DFT results

tetragonal Au₂KP (I4̄2d), -1.5% biaxial strain in the (001) plane by MGGAC -> direction-averaged hole mass mh (harmonic mean) 0.276 m0
rhombohedral In₃O₈ScSr₂ (R3̄m), on the lattice of Sr2In3GaO8 by evGW0@r2SCAN -> calculated electronic band gap 4.00 eV
monoclinic Co₂Cu₃Pt₂ (C2/m) by r2SCAN meta-GGA -> ΔEf -0.02 eV/atom
tetragonal CoFe₁₃Ir₂ (P4/mmm) by r2SCAN meta-GGA -> compression modulus 203 GPa
TaS2 (R-3m), -1% uniaxial strain along [11-20] by HSE03 -> calculated electronic band gap 0.00 eV
monoclinic BrCa₄ClH₆ (C2/m), +3% uniaxial strain along [010] by optB88-vdW -> calculated lowest direct bandgap 1.967 eV
monoclinic C₈H₁₈N₂O₄ (C2/m), at 1.5 GPa by HSE06+D3(BJ) -> calculated lowest direct bandgap 6.888 eV
rhombohedral Ga₅Pt₂ (R3̄m) by PET-OMAD-S (machine-learned potential) -> compression modulus 95 GPa
Cd3GeS3Te (Amm2), -4.5% biaxial strain in the (001) plane, other dimensions held by HSE06 hybrid DFT (remark: doubtful: two programs disagree under PBEsol) -> strain energy per atom 38.07 meV atom⁻¹
rhombohedral Ba₃O₈V₂ (R3̄m), +2% biaxial strain in the (0001) plane, other dimensions held by evGW@r2SCAN -> calculated lowest direct bandgap 7.385 eV [experimental value: unstrained Ba3O8V2 (R-3m): band gap 3.57 eV (powder, UV-vis diffuse reflectance)]
cubic O₇Sc₂Zr₂ (Fd3̄m) by r2SCAN meta-GGA -> me* 0.71 m0
trigonal HgPbSe₃Zn (P3m1) by AM05 -> calculated electronic band gap 0.82 eV
monoclinic O₄SiTi (P2₁) by r2SCAN meta-GGA -> calculated electronic band gap 4.15 eV
trigonal CoMn₂Pt₅ (P3m1), +1.5% biaxial strain in the (0001) plane by MACE-MPA-0 (machine-learned potential) -> strain energy per atom 6.012 meV atom⁻¹, ⟨σ∥⟩ (tension positive) 4.173 GPa
half-Heusler PtSnTi by r2SCAN meta-GGA -> GH 63.06 GPa, polycrystalline Young's modulus (Hill) 166.1 GPa, stiffness matrix element C11 219.6 GPa, stiffness matrix element C12 116.9 GPa, stiffness matrix element C44 72.35 GPa
tetragonal CoTa (P4/nmm) by r2SCAN meta-GGA -> ΔEf -0.09 eV/atom
tetragonal FeGaY (P4/nmm), +2% biaxial strain in the (110) plane, other dimensions held by DFT (PBEsol) -> 589 nm reflectivity 48.38 %, refractive index at a wavelength of 589 nm 2.627, extinction coefficient k at 589 nm 2.683, refractive index at a wavelength of 193 nm 1.577, extinction coefficient k at 193 nm 1.910
hexagonal Co₄NiRu (P6̄m2) by DFT (PBEsol) -> magnetization M 1.09 μ_B/atom
orthorhombic NiSi₃TiV (Amm2) by r2SCAN meta-GGA -> average volume per atom 12.8 Å³/atom
wurtzite HgSe by DFT (PBEsol) -> compression modulus 53 GPa [experimental value: HgSe (F-43m): bulk modulus 50 GPa]
hexagonal GaGe₂Rh₃ (P6/mmm) by MACE-MPA-0 (machine-learned potential) -> GH 68.17 GPa, polycrystalline Young's modulus (Hill) 178.2 GPa, stiffness matrix element C11 245.7 GPa, stiffness matrix element C12 100.3 GPa, stiffness matrix element C13 98.64 GPa, stiffness matrix element C33 299.8 GPa
tetragonal Ba₂BiK₂Sb (P4mm) by r2SCAN meta-GGA -> average volume per atom 50.6 Å³/atom
orthorhombic ordered In₀.₂₅Ga₀.₇₅P₀.₅Sb₀.₅ (Cmm2), +3% uniaxial strain along [100] by HSE06 hybrid DFT -> calculated lowest direct bandgap 0.580 eV
orthorhombic LaY₄ (Cmmm) by HSE06 hybrid DFT -> ΔEf 0.02 eV/atom